1. Co2BC3 (Fmmm): SCAN+rVV10 (remark: doubtful) spin polarisation of the electronic states near the Fermi level -29.02 %, maximum local spin moment 1.284 μ_B
2. orthorhombic MnFe8Pt2Pd (Amm2), strained +6.75% in shear between [001] and [010]: EV93 (remark: not the ground state) spin polarisation of the electronic states near the Fermi level -59.74 %, maximum local spin moment 3.549 μ_B
3. hexagonal LaCo2Ga (P6_3/mmc), same cell size and shape as LaPd2Ga: BEEF-vdW spin polarisation of the electronic states near the Fermi level -34.56 %, maximum local spin moment 0.898 μ_B
4. tetragonal LaCuSb2O7Cl (P4/mmm), at p = 12 GPa: PBEsol spin polarisation of the electronic states near the Fermi level -17.53 %, maximum local spin moment 0.501 μ_B
5. tetragonal AgNi2VS4 (P-42m): v2-sregTM spin polarisation of the electronic states near the Fermi level -82.41 %, maximum local spin moment 0.630 μ_B
6. CeIrAl4Si2 (P4/mmm): PBEsol spin polarisation of the electronic states near the Fermi level 24.00 %, maximum local spin moment 0.151 μ_B; vs experimental value: ordered moment = 1.41 μB (for Ce, at 3.2 K, by neutron diffraction, on a powder)
7. hexagonal Y2TiPd6 (P6/mmm): HISS spin polarisation of the electronic states near the Fermi level 9.98 %
8. tetragonal Ta3MnFe2 (P4/mmm): PBEsol spin polarisation of the electronic states near the Fermi level 61.03 %, Hill shear modulus 87.50 GPa, modulus of elasticity (Hill average) 234.7 GPa, elastic modulus C11 400.1 GPa, elastic modulus C12 165.6 GPa, elastic modulus C13 181.4 GPa